Simulation summary

According to rVV10, the sodium zinc tin sulfide Na2ZnSn2S6 (No. 43) has an atomic volume of 25.7 Å³/atom. When it is measured, the volume is 25.28 Å³/atom (293 K, diffraction). According to r2SCANh, w-indium mononitride has a ΘD of 393 K. In experiments on it, the Debye temperature is 674 K (300 K). According to B3LYP, MnP-type IrSi (Pnma) has a calculated E_gap of 0.00 eV. According to revTPSS, pseudo-hollandite TlCr5Se8 has an atomic volume of 20.5 Å³/atom. In the lab, TlCr5Se8 (C2/m) shows a volume of 20.76 Å³/atom (diffraction). According to rVV10, rhombohedral lanthanum aluminium oxide has a formation enthalpy of -3.51 eV atom⁻¹. Experiment gives LaAlO3 (R-3c) a formation enthalpy of -1801.6 kJ/mol, or -3.7345 eV/atom (perovskite, 298 K). According to hybrid DFT (HSE06), wolframite-type manganese tungsten oxide (crystal structure from r2SCAN with D4 dispersion) (remark: on the structure from r²SCAN+D4, of the electrons alone, at long wavelengths) has a refractive index of 2.22 and a birefringence of 0.159. Measurements on MnWO4 (P2/c) find a refractive index of 2.22 (huebnerite, at 589 nm) and a size of the birefringence of 0.13 (hübnerite, single crystal, at 589 nm). At the B3LYP level, T′-neodymium copper oxide shows an atomic volume of 14.1 Å³/atom. In the lab, it shows a volume of 13.53 Å³/atom (diffraction). According to rev-vdW-DF2, B1 sodium fluoride has an isotropic modulus of rigidity of 32.7 GPa, a polycrystalline elastic modulus E of 80.1 GPa, a Poisson's ratio (polycrystalline average) of 0.223, a C11 of 104 GPa, a C12 of 20.1 GPa and a C13 of 20.1 GPa. In the lab, it shows a shear modulus of 30.7 GPa, a Young's modulus of 77 GPa (polycrystal, 298 K), a Poisson's ratio of 0.236 (NaCl structure, polycrystal, 298 K, Voigt-Reuss-Hill average of single-crystal constants, from single-crystal elastic constants), a C11 of 97 GPa (cubic, single crystal, 298 K) and a C12 of 24.2 GPa (single crystal). According to DFT (PBEsol), zinc blende copper monochloride (No. 216) (r2SCAN-optimized structure) (remark: on the structure from r²SCAN) has a high-frequency dielectric constant ε∞ of 5.65. In experiments on it, the electronic permittivity is 3.57 (square of refractive index). According to RPBE, Pb2VO2(SeO3)2Cl (No. 4) (remark: it relaxed far from the starting structure) has a formation enthalpy of -1.22 eV atom⁻¹. At the DFT (PBEsol) level, zirconium triselenide (No. 11) (using the r2SCAN-rVV10 relaxed structure) (remark: on the structure from r²SCAN+rVV10, of the electrons alone, at long wavelengths) shows a refractive index of 3.35 and a birefringence of 0.990. According to r2SCAN+rVV10, ZrTe3O8 (No. 206) has a formation enthalpy of -1.80 eV atom⁻¹. At the r2SCAN+U with independent particles and HSE06's gap, where absorption reaches 1 per μm level, orthorhombic LuFeO3 (geometry: r2SCAN+U) shows a calculated optical band gap energy of 3.72 eV. As measured, LuFeO3 (Pnma) has an optical gap of 2.06 eV (orthorhombic perovskite, powder, UV-visible absorbance). According to vdW-DF-cx, foordite (tin niobate) has a formation enthalpy of -2.48 eV atom⁻¹. According to r2SCANh, fct iron platinum has a local spin moment on Fe of 3.44 Bohr magnetons and a local spin moment on Pt of 0.39 Bohr magnetons. In the lab, it shows an ordered moment of 2.8 μB (for Fe, by neutron diffraction, on a bulk sample). According to r2SCAN+rVV10, PrFe4P12 (Im-3) has a unit-cell edge length a of 7.781 Å. In experiments on it, a = 7.815 Å (filled skutterudite). At the PET-OMATPES (a learned potential that was trained on r2SCAN), at its own relaxed structure and not DFT's level, magnesium aluminium oxide spinel (No. 227) shows a formation enthalpy of -3.27 eV atom⁻¹. When it is measured, the formation enthalpy is -3.425 eV/atom (spinel, 298 K). At the rev-vdW-DF2 level, the copper niobium oxide CuNb3O8 (No. 14) shows an atomic volume of 11.7 Å³/atom. In the lab, CuNb3O8 (P21/c) shows a volume of 11.67 Å³/atom (diffraction). According to r2SCAN+rVV10, Rb5Li6B11O22 (No. 5) has a cohesive energy of 5.85 eV atom⁻¹. At the r2SCAN+D4 level, CrCl3 (C2/m) shows a local spin moment on Cr of 2.70 Bohr magnetons. Experimentally, CrCl3 (hexagonal) has an ordered moment of 2.7 μB (for Cr, neutron diffraction). At the DFT (PBE) level, RhGe (Pnma) shows a formation enthalpy of -0.53 eV atom⁻¹. Measurements on RhGe (Pnma) find a formation enthalpy of -113.8 kJ/mol (direct synthesis calorimetry). At the DFT (r2SCAN) level, rock salt calcium monosulfide (No. 225) (remark: without LO-TO splitting) shows a highest optical phonon frequency at Γ of 228 cm-1. In experiments on it, the highest zone-centre phonon is 229 cm⁻¹ (single crystal, infrared reflection). According to DFT-LDA, the strontium niobium oxide Sr5Nb4O15 (No. 165) has an atomic volume of 12.7 Å³/atom. As measured, it has a volume of 13.30 Å³/atom (293 K, diffraction). At the r2SCAN+D3 level, the cesium magnesium tin selenide Cs2MgSn3Se8 (No. 19) shows a unit-cell edge length a of 7.945 Å, a b-axis lattice constant of 12.740 Å and a cell length c of 18.534 Å. When it is measured, a = 7.905, b = 12.766, c = 18.474 Å (293 K, diffraction, on the paper's own axes). According to r2SCAN+rVV10, half-Heusler lithium zinc nitride has a calculated minimum direct energy gap of 1.06 eV. When it is measured, the band gap is 1.91 eV (at an unstated temperature). At the PET-OMat (a learned potential that was trained on PBE), at its own relaxed structure and not DFT's level, L12 ScRh3 shows a formation enthalpy of -0.59 eV atom⁻¹. In experiments on it, the formation enthalpy is -207 kJ/mol (give or take 0.015, by direct synthesis calorimetry). At the DFT (r2SCAN) level, the barium yttrium zinc oxide BaY2ZnO5 (No. 62) shows a high-frequency dielectric constant ε∞ of 4.20. At the r2SCAN0 level, rutile tin(IV) oxide shows an isotropic modulus of rigidity of 109 GPa, a polycrystalline elastic modulus E of 283 GPa, a Poisson's ratio (polycrystalline average) of 0.297, a C11 of 286 GPa, a C12 of 196 GPa and a C13 of 170 GPa. When it is measured, the shear modulus is 101.7 GPa, the Young's modulus is 262 GPa (single crystal, Voigt-Reuss-Hill average of ultrasonic elastic constants), the Poisson's ratio is 0.291 (polycrystal, 293 K), the C11 is 261.7 GPa (single crystal), the C12 is 177.2 GPa (cassiterite (rutile structure), 298 K) and the C13 is 156 GPa (single crystal, ultrasonic pulse superposition). At the rev-vdW-DF2 level, perovskite KCuF3 (I4/mcm) shows a local spin moment on Cu of 0.58 Bohr magnetons. When KCuF3 (I4/mcm) is measured, the ordered moment is 0.54 μB (tetragonal polytype, I4/mcm, for Cu). According to r2SCAN0, rhombohedral bismuth(III) iodide (No. 148) has a unit-cell edge length a of 7.663 Å and a cell length c of 21.717 Å. In the lab, it shows a = 7.498 Å (BiI3 type). At the PBE+U level, the lanthanum copper manganese sulfide La4Cu6MnS10 (No. 2) (remark: in its own antiferromagnetic order) shows a magnetization M of 0.00 Bohr magnetons per atom. At the RPBE level, layered caesium antimony iodide shows a formation enthalpy of -0.92 eV atom⁻¹.